Computed values

When ZrRu3C [R-3m, no. 166] is calculated with PBEsol, the density of states within about 0.4 eV of the Fermi level is 0.335 states/eV per atom. When Pd substituting for Au in Y2Rh3Au [R-3m, no. 166] (1 in every 4 substituted) is calculated with HSE06, the density of states within about 0.4 eV of the Fermi level is 0.600 states/eV per atom. We ran r²SCAN+rVV10 on a neutral Mn vacancy in MoMnCo2 [P4/mmm] (32-atom cell) (remark: doubtful) and found that its density of states within about 0.4 eV of the Fermi level is 0.910 states/eV per atom, its spin polarisation near the Fermi level is -24.14 %, its net spin moment of the cell is 12.59 μB and its largest spin moment on one atom is 3.003 μB. We ran PBEsol on a neutral In vacancy defect in Y6PdIn2 [P-62m, no. 189] (supercell of 27 atoms) and found that its density of states within about 0.4 eV of the Fermi level is 1.379 states/eV per atom. When Ni substituting for Pt (site 1 of 2) in Pt3Al [I4/mcm, no. 140] (1 in every 24 substituted) is calculated with r2SCAN, the density of states within about 0.4 eV of the Fermi level is 0.524 states/eV per atom. We ran HSE06 on a neutral Ru antisite on the Al site (site 3 of 6) in WRuCu2Al6 [Amm2, no. 38] (supercell of 30 atoms) and found that its density of states within about 0.4 eV of the Fermi level is 0.312 states/eV per atom. We ran HSE06 on a neutral Y vacancy defect (next to 4 Pt and 8 Si) in Y2PtSi3 [Fmmm, no. 69] (supercell of 24 atoms) and found that its density of states within about 0.4 eV of the Fermi level is 0.251 states/eV per atom. We ran optB88-vdW on a neutral Zr antisite on the Sn site in Zr5AlSn2 [C2/c, no. 15] (supercell of 32 atoms) and found that its density of states within about 0.4 eV of the Fermi level is 1.001 states/eV per atom. When a neutral Ti vacancy defect (next to 6 N) in TiMoCN [P-3m1, no. 164] (supercell of 32 atoms) is calculated with PBEsol, the density of states within about 0.4 eV of the Fermi level is 0.399 states/eV per atom. When Pd substituting for Ni in VNi2Al [P4/mmm, no. 123] (1 in every 16 substituted) is calculated with r2SCAN, the density of states within about 0.4 eV of the Fermi level is 0.856 states/eV per atom. When Al substituting for Si (next to 1 Mo, 5 Si and 4 W) in W3MoSi8 [Cmmm, no. 65] (1 in every 16 substituted) is calculated with r2SCAN, the density of states within about 0.4 eV of the Fermi level is 0.184 states/eV per atom. We ran HSE12s on a neutral Pd-on-Au antisite (next to 5 Au and 5 Zr) in Zr2PdAu3 [P4mm] (24-atom cell) and found that its density of states within about 0.4 eV of the Fermi level is 0.308 states/eV per atom. When CoNi7 [P-6m2, no. 187] is calculated with AM05, the density of states within about 0.4 eV of the Fermi level is 1.525 states/eV per atom, the spin polarisation near the Fermi level is -70.32 % and the largest spin moment on one atom is 1.730 μB. When Mg substituting for Cu in Cu2HgSnS2Te2 [C2] (1 in 8) is calculated with r2SCAN, the density of states within about 0.4 eV of the Fermi level is 0.213 states/eV per atom. We ran BEEF-vdW on Hg substituting for Al (4-fold site) in Ba4CaInAl5 [P-6m2, no. 187] (1 in every 20 substituted) and found that its density of states within about 0.4 eV of the Fermi level is 0.648 states/eV per atom. We ran r2SCAN on Sn substituting for Si (5-fold site) in BaPdSi3 [I4mm, no. 107] (1 in every 15 substituted) and found that its density of states within about 0.4 eV of the Fermi level is 0.325 states/eV per atom. When a neutral Al vacancy defect (8-fold site) in HfTiCo2Cu2Al2 [P-4m2, no. 115] (supercell of 32 atoms) is calculated with HSEsol, the density of states within about 0.4 eV of the Fermi level is 0.556 states/eV per atom. When a neutral Ru vacancy in Mo2CrRuN4 [P3m1] (32-atom cell) is calculated with PBEsol, the density of states within about 0.4 eV of the Fermi level is 0.504 states/eV per atom. When Pb substituting for Al in Sc6Al2N [Fm-3m, no. 225] (1 in every 8 substituted) is calculated with OFR2, the density of states within about 0.4 eV of the Fermi level is 0.874 states/eV per atom. We ran HSE06 on Fe substituting for Ti in L12 TiPd3 [Pm-3m] (1 in 8) (remark: doubtful) and found that its density of states within about 0.4 eV of the Fermi level is 0.182 states/eV per atom. When S substituting for Se in Zr5Pb3Se [P63/mcm, no. 193] (1 in every 4 substituted) is calculated with HISS, the density of states within about 0.4 eV of the Fermi level is 0.339 states/eV per atom. When P substituting for B in Pt3B [P6322, no. 182] (1 in every 6 substituted) is calculated with PBEsol, the density of states within about 0.4 eV of the Fermi level is 0.457 states/eV per atom. We ran PBEsol on a neutral La vacancy defect in La2AgBi [P4/mmm, no. 123] (supercell of 32 atoms) and found that its density of states within about 0.4 eV of the Fermi level is 0.848 states/eV per atom. When Sr2LaMn2O7 [I4/mmm] is calculated with r²SCAN+rVV10, the density of states within about 0.4 eV of the Fermi level is 0.082 states/eV per atom, the spin polarisation near the Fermi level is 98.47 % and the largest spin moment on one atom is 3.071 μB. Experiment gives Sr2LaMn2O7 (I4/mmm) an ordered moment of 2.63 μB (bilayer Ruddlesden-Popper, tetragonal, type-A AFM, for Mn, 20 K, single crystal neutron diffraction). When Pt substituting for Ni in PdNi2Ge4 [R-3m, no. 166] (1 in every 8 substituted) is calculated with HSE06, the density of states within about 0.4 eV of the Fermi level is 0.270 states/eV per atom. When a neutral Si vacancy defect in Sr2Mg2SiGe [P4mm, no. 99] (supercell of 24 atoms) is calculated with PBEsol, the density of states within about 0.4 eV of the Fermi level is 0.381 states/eV per atom. When Ta4VGe3 [C2/c, no. 15] is calculated with WC, the density of states within about 0.4 eV of the Fermi level is 0.561 states/eV per atom. When Ba5Ag [P4/mmm, no. 123] is calculated with vdW-DF-C09, the density of states within about 0.4 eV of the Fermi level is 1.124 states/eV per atom. When In substituting for Au in Pd2Au2Bi [P4/mbm, no. 127] (1 in every 12 substituted) is calculated with r2SCAN, the density of states within about 0.4 eV of the Fermi level is 0.387 states/eV per atom. We ran HSE06 on ScCuGa2 [P4/mmm] and found that its density of states within about 0.4 eV of the Fermi level is 0.405 states/eV per atom. We ran PBEsol on Cr substituting for Fe (site 2 of 5) in Fe7CoB4 [Amm2, no. 38] (1 in every 21 substituted) and found that its density of states within about 0.4 eV of the Fermi level is 0.883 states/eV per atom, its spin polarisation near the Fermi level is -5.60 %, its net spin moment of the cell is 33.85 μB and its largest spin moment on one atom is 1.898 μB. When a neutral Ti antisite on the La site in LaTi2Rh2 [I4/mmm, no. 139] (supercell of 25 atoms) is calculated with r²SCAN+SOC (remark: doubtful: a missing or small moment may come from starting with too little spin, or none), the density of states within about 0.4 eV of the Fermi level is 0.949 states/eV per atom.